DFT results

Task: estimate the DFT (r2SCAN) result for BaO6Ru2 (P-31m).
Answer: B0 100 GPa

Task: estimate the DFT (PBEsol) result for CHg2Th3 (Pmmn).
Answer: B0 84 GPa

Task: estimate the DFT (r2SCAN) result for ZrTi2Fe9 (R-3m).
Answer: B0 155 GPa

Task: estimate the r2SCAN+rVV10 result for BaO6SnSrZr (F-43m).
Answer: B0 169 GPa

Task: estimate the DFT (r2SCAN) result for gallium sesquisulfide (R-3c).
Answer: B0 97 GPa
Experiment gives Ga2S3 (Cc) a bulk modulus of 47 GPa (powder, high-pressure X-ray diffraction).

Q: What does r2SCAN+rVV10 give for Ag4Zn2Zr3 (Cccm)?
A: The B0 is 119 GPa.

Task: estimate the DFT (r2SCAN) result for AcNiZn2 (Pnma).
Answer: B0 67 GPa

Q: What does DFT (r2SCAN) give for Al3Cr2Dy2Fe12 (R-3m)?
A: The B0 is 116 GPa.

Q: What does DFT (r2SCAN) give for zeta-niobia?
A: The B0 is 122 GPa.

Q: What does DFT (r2SCAN) give for Mg3NiSi3 (C2/m)?
A: The B0 is 86 GPa.

Q: What does DFT (r2SCAN) give for B2FeW2 (Immm)?
A: The B0 is 318 GPa.

Task: estimate the r2SCAN+U result for Cl2CuO6 (P21).
Answer: B0 21 GPa

Q: What does DFT (r2SCAN) give for MgS3Sc2 (C2/m)?
A: The B0 is 96 GPa.

Q: What does DFT (r2SCAN) give for O2Ti3 (R-3c)?
A: The B0 is 216 GPa.

Task: estimate the DFT (r2SCAN) result for CdMg2S2Se (Cmc21).
Answer: B0 56 GPa

Task: estimate the DFT (r2SCAN) result for manganese orthovanadate (Cmce).
Answer: B0 113 GPa
As measured, it has a bulk modulus of 116 GPa (high-pressure XRD to 12 GPa).

Q: What does DFT (r2SCAN) give for zinc silicate-II?
A: The B0 is 150 GPa.

Task: estimate the DFT (r2SCAN) result for Ca2GaRh3 (R-3m).
Answer: B0 119 GPa

Task: estimate the DFT (r2SCAN) result for scheelite-type lead(II) molybdate.
Answer: B0 76 GPa
Measurements on it find a bulk modulus of 67 GPa (scheelite, high-pressure powder x-ray diffraction).

Q: What does DFT (r2SCAN) give for La2Ag3Zn (Cm)?
A: The B0 is 59 GPa.

Task: estimate the DFT (r2SCAN) result for Mn3P6Pd20 (Fm-3m).
Answer: B0 169 GPa

Task: estimate the DFT (r2SCAN) result for Ca5Ge3 (I4/mcm).
Answer: B0 42 GPa

Q: What does DFT (r2SCAN) give for CFLa (C2/m)?
A: The B0 is 90 GPa.

Q: What does DFT (PBEsol) give for PtSbTe (P213)?
A: The B0 is 107 GPa.